First-principles data

| compound | symmetry | case | theory | volume [Å³ per atom] | measured |
|---|---|---|---|---|---|
| TiVO4 | I-4m2, no. 119 | started as Imm2 | PET-OMat-S (machine-learned potential) | 11.6 | - |
| Sb2SSeTe | R3m | - | PBE+D3 | 28.1 | - |
| B2 MgLu | Pm-3m | - | PET-OMat-S (machine-learned potential) | 25.9 | volume 25.89 Å³/atom (diffraction) |
| HgZn2Sn | F-43m, no. 216 | at 3 GPa | PET-OMat-S (machine-learned potential) | 20.5 | - |
| Sr2InNbO6 | Fm-3m, no. 225 | - | GGA-PBEsol | 13.5 | Sr2InNbO6 (P21/c): volume 13.35 Å³/atom (diffraction) |
| bcc nickel | - | - | GGA-PBEsol | 10.5 | Ni (Fm-3m): volume 10.94 Å³/atom (diffraction) |
| BaSrZrSnO6 | F-43m, no. 216 | +3% uniaxial strain along [001] | PW91 | 14.8 | - |
| NbVO4 | Pmn21, no. 31 | +2.25% uniaxial strain along [010] | PET-OMat-S (machine-learned potential) | 11.9 | - |